How well do first-principles methods describe cristobalite-like GeSe2 (I-42d)?

Lattice constant c. Calculations give 9.611 Å with GGA-PBEsol, 9.931 Å with rev-vdW-DF2 and 10.17 Å with rVV10. In the lab it is 9.691 Å (powder X-ray diffraction).

Lattice constant a. Calculations give 5.71 Å with rVV10, 5.787 Å with GGA-PBEsol and 5.713 Å with rev-vdW-DF2. Measurements give 5.731 Å (powder X-ray diffraction).